{"formula": "RbHS", "sg": "P21/m", "xc": "TPSS", "computed E_gap [eV]": 3.5}
{"formula": "ZnCaAsF", "sg": "P4/nmm", "xc": "PBEsol+D3(BJ)", "computed E_gap [eV]": 1.1}
{"formula": "RuTaSi", "sg": "Cmcm", "xc": "HSEsol+SOC", "computed E_gap [eV]": 0.0, "measured": "RuTaSi (Ima2): band gap = 0 eV (a metal, no gap)"}
{"formula": "ordered AuGe0.5Si0.5S2", "sg": "Fmm2", "xc": "HSE06 hybrid DFT", "computed E_gap [eV]": 1.8}
{"formula": "CaMg2Se3", "sg": "Immm", "case": "on the lattice of CaMg2S3", "xc": "GW (G₀W₀@r²SCAN)", "computed E_gap [eV]": 3.8}
{"formula": "Fe2LaGe2", "sg": "I4/mmm", "case": "uniaxial strain ε = +1.6% along [100]", "xc": "HSE06 hybrid DFT", "computed E_gap [eV]": 0.0, "measured": "unstrained Fe2LaGe2 (I4/mmm): band gap = 0 eV (a metal, no gap)"}
{"formula": "TaAlBa2O6", "sg": "Fm-3m", "case": "+1.5% strain along the [001] axis, no transverse cell relaxation", "xc": "CAM-B3LYP", "computed E_gap [eV]": 8.3}
{"formula": "B4N2AsP", "sg": "Pm", "case": "at p = 4.5 GPa", "xc": "HSE12s", "remark": "doubtful", "computed E_gap [eV]": 0.4}
{"formula": "Mo2SSe2Te", "sg": "Pm", "case": "+2% biaxial strain in the (001) plane", "xc": "HISS", "computed E_gap [eV]": 1.2}
{"formula": "GeSi2", "sg": "Imma", "case": "at p = 4 GPa", "xc": "N12-SX", "computed E_gap [eV]": 1.1}
{"formula": "B2AsP", "sg": "P3m1", "case": "superlattice period 3 + 3", "xc": "HSE06 hybrid DFT", "computed E_gap [eV]": 1.7}
{"formula": "SnCoNa2O4", "sg": "P2/m", "xc": "HSE06 hybrid DFT", "computed E_gap [eV]": 2.9}
{"formula": "BaMg5P4", "sg": "P-3m1", "case": "+2.25% uniaxial strain along [1-100]", "xc": "HSE06 hybrid DFT", "computed E_gap [eV]": 1.5}
{"formula": "ordered Hg0.5Zn0.5Te", "sg": "P-4m2", "case": "+1.5% equibiaxial strain in (001)", "xc": "HSE06 hybrid DFT", "computed E_gap [eV]": 0.9}
{"formula": "CdRb2F4", "sg": "I4/mmm", "xc": "vdW-DF3-opt1", "computed E_gap [eV]": 3.7}
{"formula": "BaSiO3", "sg": "R-3m", "case": "-1.2% equibiaxial strain in (11-20)", "xc": "HSE06 hybrid DFT", "computed E_gap [eV]": 5.5}